Cs2KRbTe6 [Cm]
functional: PBE0
calculated band gap: 1.85 eV

Rb2Na2Pb4SbAs3 [Cm], -1% (001) biaxial strain
functional: SevenNet-l3i5 (machine-learned potential)
volume: 34.6 Å³ per atom

LuMn2Sn2 [I4/mmm]
functional: DFT (PBEsol)
remark: not the ground state
density of states within about 0.2 eV of the Fermi level: 0.651 states/eV per atom
spin polarisation near the Fermi level: -21.40 %
largest spin moment on one atom: 2.446 μB
magnetocrystalline anisotropy (positive for an easy axis): 0.397 meV/atom
magnetocrystalline anisotropy per volume (positive for an easy axis): 3.297 MJ/m³
orbital moment of the most magnetic element: 0.012 μB

BaAgP [P63/mmc]
functional: DFT (PBEsol)
lattice constant a: 4.428 Å
lattice constant c: 8.842 Å
density: 6.109 g/cm³
mean distance to the nearest neighbour: 2.831 Å
measured: a = 4.496, c = 8.828 Å (diffraction)

In3GaAl4SbAs7 [Pm], +2.4% (100) biaxial strain
functional: r2SCAN0
calculated smallest direct gap: 1.619 eV

Mo2VSi2 [P4/mbm], -2.4% (001) biaxial strain
functional: PET-MAD-S 1.6 (machine-learned potential)
energy relative to the unstrained cell: 17.46 meV/atom
mean in-plane stress, positive in tension: -8.885 GPa

tetragonal CaTiO3 perovskite, uniaxial strain ε = +0.8% along [100]
functional: rigid-ion Morse (force field)
volume: 11.3 Å³ per atom
measured: unstrained CaTiO3 (I4/mcm): volume 11.76 Å³/atom (298 K, diffraction)

NbB2 [R-3m]
functional: DFT (PBEsol)
volume: 9.7 Å³ per atom

MgSe2 [P-3m1]
functional: r2SCAN+D3(BJ)
volume: 22.1 Å³ per atom

HfTiSi [P4/nmm]
functional: SCAN+rVV10
density of states within about 0.2 eV of the Fermi level: 0.770 states/eV per atom

Pd2CuAl [P4/mmm]
functional: PET-OMAD-S (machine-learned potential)
volume: 13.4 Å³ per atom

Pd2Ni [I4/mmm], ↑↓↑↓ spin stacking of (001) planes
functional: HSE06 hybrid DFT
calculated band gap: 0.00 eV